compound  symmetry  case  experiment  functional  remark  ε$_∞$
Na3AlF6  P21/c  -  -  BLYP  -  1.86
SmAlO3  Pnma  -  -  PBEsol  -  4.42
strontium gallate  P2$_1$/c, #14  -  -  HSEsol  -  3.06
Ba$_5$Ta$_4$O$_{15}$  P$\bar{3}$m1, #164  -  -  PBE  -  4.71
scheelite-type sodium periodate  I4$_1$/a, #88  -  -  HSEsol  -  2.84
sodium iodide  Fm$\bar{3}$m, #225  geometry optimized at the r²SCAN+rVV10 level  electronic permittivity = 3 (rock-salt)  r²SCAN+rVV10 with independent particles and r²SCAN+rVV10's gap  -  3.52
bromargyrite (silver bromide)  -  -  electronic permittivity = 4.68  HSE06+D3  -  5.03
zircon (ZrSiO$_4$)  -  -  electronic permittivity = 3.84 (zircon, at optical frequencies, approximate)  HSEsol  -  3.70
monazite neodymium phosphate  -  -  -  r²SCAN0  -  3.07
(NH$_4$)$_6$Sb$_4$(SO$_4$)$_3$F$_{12}$  P3, #143  geometry optimized at the r²SCAN+rVV10 level  -  r2SCAN  -  2.57
phenakite-type lithium molybdate  -  -  -  r²SCANh  -  2.72
tetragonal zinc fluoride  -  geometry optimized with r2SCAN  -  HSE06  on the structure from r²SCAN  2.30
orthorhombic cesium lead bromide  -  -  -  RPBE  -  3.94
tetragonal zirconium dioxide  -  geometry optimized with r2SCAN  electronic permittivity = 4.9 (tetragonal, orientation average)  r²SCAN with independent particles and HSE06's gap  -  4.66
thortveitite-type manganese(II) pyrophosphate  C2/m, #12  -  -  HSE06  -  2.89
CdCl2-type nickel(II) iodide  -  -  -  PBE  -  7.78
rocksalt barium sulfide  Fm$\bar{3}$m, #225  geometry optimized at the r²SCAN+rVV10 level  electronic permittivity = 4.5 (rock-salt)  r²SCAN with spin-orbit coupling, by independent particles and with the shift to HSE06's gap  -  4.38
α-Bi2O2(SeO3)  Aem2  -  -  HSE06+D3  -  4.49
chalcopyrite AGSe  -  geometry optimized with r2SCAN  electronic permittivity = 6.8 (298 K)  r²SCAN with independent particles and r²SCAN's gap  -  8.00
wolframite-type zinc tungstate  -  -  -  HSE06  -  4.44
PbO  P4/nmm  -  -  PBE+D3  -  6.57
X2 phase YSO  -  r2SCAN-D4 optimized structure  electronic permittivity = 3.12 (middle principal value, infrared generalized ellipsometry)  r2SCAN  -  3.31
perovskite KMgF3  Pm-3m  on the r2SCAN structure  electronic permittivity = 2.04 (cubic perovskite)  r²SCAN with independent particles and HSE06's gap  -  1.99
CaV2O6  C2/m  -  -  PBEsol  -  3.87